DFT results

Calculations on HfZrNiS₄ (#8) (+1% biaxial strain in the (001) plane) with HLE16 yield a computed energy gap of 0.30 eV.
With PBE0-1/3, we obtain for cadmium metastannate (#161) a computed energy gap of 3.98 eV. Measurements on CdSnO3 (Pnma) find a band gap of 3.0 eV (powder).
Calculations on PdCuP2 (P-3m1) with HSE06 yield a computed energy gap of 0.00 eV.
Calculations on SnWS₄ (#10) with HSE06 yield a computed energy gap of 0.00 eV.
Calculations on trigonal AgC2N3 (P3121) (+3% uniaxial strain along [1-100], other dimensions held) with PBEsol+D3 yield a computed energy gap of 3.33 eV.
With HSE12, we obtain for CdHg₅Te₆ (#156) a computed energy gap of 0.32 eV.
With DD-RSH-CAM, we obtain for CdZn₃Se₃Te (#156) a computed energy gap of 1.79 eV.
Calculations on PdAl (#221) (on the lattice of PdCu) with HSE06 yield a computed energy gap of 0.00 eV.
Calculations on HfNbCSb (#186) with HISS+SOC yield a computed energy gap of 0.00 eV.
With DD-PBE0, we obtain for ScInAlN₃ (#156) (at 8 GPa) a computed energy gap of 2.60 eV.
With DD-r2SCANH, we obtain for BaSrHf₃O₈ (#8) a computed energy gap of 7.09 eV.
Calculations on In₂TeS (#31) with HSE06 yield a computed energy gap of 1.19 eV.